Calculated properties

Q: What does optB88-vdW give for a Sb dopant on a Se site in Sr3Sc2Cu2O5Se2 (space group I4/mmm, #139) (1 in 4)?
A: The computed widest band gap in the vicinity of the Fermi level is 1.273 eV and the computed gap between the highest occupied and lowest unoccupied levels is 0.000 eV.
Measurements on undoped Sr3Sc2Cu2O5Se2 (I4/mmm) find a band gap of 2.9 eV.

Q: What does PBEsol give for a Sb dopant on a Te site (3-fold site) in BiTeO4 (space group P1, #1) (1 in 8)?
A: The computed widest band gap in the vicinity of the Fermi level is 1.494 eV and the computed gap between the highest occupied and lowest unoccupied levels is 0.000 eV.

Task: estimate the WC result for low cristobalite (silicon(IV) oxide).
Answer: computed widest band gap in the vicinity of the Fermi level 5.630 eV and computed gap between the highest occupied and lowest unoccupied levels 5.630 eV
In experiments on SiO2 (hexagonal, P3121), the band gap is 8.9 eV (direct).

Q: What does HSE06 give for an In dopant on a Sr site in strontium lutetium oxide (space group Cmcm, #63) (1 in 4)?
A: The computed widest band gap in the vicinity of the Fermi level is 2.010 eV, the computed gap between the highest occupied and lowest unoccupied levels is 1.037 eV, the total spin moment ms of the cell is 1 μB and the largest atomic spin magnetic moment is 0.191 μB.